According to MACE-MPA-0 (machine-learned potential), LuO₃Y [P3m1] has an atomic volume of 13.3 Å3/atom.

At the DFT (PBE) level, BaMnO₆SrTi [Pmmm] (remark: doubtful: it includes the strain energy of another functional's geometry) shows a ΔEf of -2.67 eV per atom.

At the HSE06@PBE level, KMgSb (100) [P4/nmm] (slab thickness = 4.8 Å) shows a CBM depth below vacuum of 1.85 eV.

According to DFT (PBEsol), zinc-blende gallium monophosphide (110) (slab thickness = 9.6 Å) has an ionization energy of 5.32 eV. When it is measured, the ionisation energy is 5.95 eV ((110) face).

At the DFT (PBEsol) level, ordered NiGe₀.₅Si₀.₅ (010) [Pmc2₁] (slab thickness = 5.6 Å) shows a surface energy σ of 2.22 J/m².

At the DFT (PBEsol) level, a neutral V_{O} center (next to 2 Nb) in ordered KTa₀.₅Nb₀.₅O₃ [P4/mmm] (supercell of 30 atoms) shows a mean radial displacement of the defect's first coordination shell (positive outward) of 0.176 Å and a maximum change in position of a host atom of 0.176 Å.

At the PET-MAD-S 1.6 (machine-learned potential) level, MoNb₂S₈Ti [Pm] shows a ΔEf of -1.06 eV per atom.

At the DFT (PBEsol) level, hexagonal GaInO₃ (10-10) [P6₃/mmc] (slab thickness = 11.5 Å) shows a calculated band gap of 1.08 eV. In the lab, bulk GaInO3 (β-Ga2O3 type, C2/m) shows a band gap of 3.3 eV (approximate).

According to DFT (PBE), AsGa₂N [R3m] has a near-Fermi-level density of states (DOS, window half-width ≈ 0.4 eV) of 0.130 states/eV per atom.

At the DFT (PBE) level, a neutral V_{Se} center (next to 1 Hf and 2 Zr) in a sheet of HfSe₆TaZr (supercell of 27 atoms) shows an electron work function of 4.93 eV.

At the r2SCAN meta-GGA level, the (110) surface of Fe2CoNiB2 [Fmm2] (5.3 Å film) shows an electron work function of 4.31 eV.

According to DFT (PBEsol), a Se_{Br} center in a sheet of BrCdI (biaxial ε∥ = -0.8%, doping level 1 in 12) has a cell length a of 4.073 Å, a distance between the outermost atomic planes of 3.375 Å, an average distance from the dopant site to its 3 nearest neighbors of 2.611 Å and a ΔA_atom/A_atom of 0.000 %.